At the PBE+D3 level, bcc Ga (Im-3m) shows a cell volume per atom of 18.8 A^3/atom. Experiment gives Ga (Cmcm) a volume of 18.63 Å³/atom (220 K, diffraction).

At the DFT-PBEsol level, NiAs-type IrSn (P63/mmc) shows a cell volume per atom of 19.2 A^3/atom. Experimentally, IrSn (P63/mmc) has a volume of 19.05 Å³/atom (diffraction).

According to PET-OMAD-S+D3(BJ) (machine-learned potential), MgCd2ZnS4 (I-4) has a cell volume per atom of 22.0 A^3/atom.

At the optB88-vdW level, HfMoSi4 (Cmme) shows a cell volume per atom of 15.3 A^3/atom.

At the PBEsol+D3(BJ) level, wurtzite CdTe shows a cell volume per atom of 33.2 A^3/atom. As measured, CdTe (F-43m) has a volume of 34.01 Å³/atom (diffraction).

According to rSCAN, Sn2PbSi (R3m) has a cell volume per atom of 33.0 A^3/atom.

According to PET-OMAD-S (machine-learned potential), TaAs (I4_1md) has a cell volume per atom of 17.1 A^3/atom.

At the PET-OMat-S (machine-learned potential) level, Heusler MnCo2Sb shows a cell volume per atom of 13.5 A^3/atom.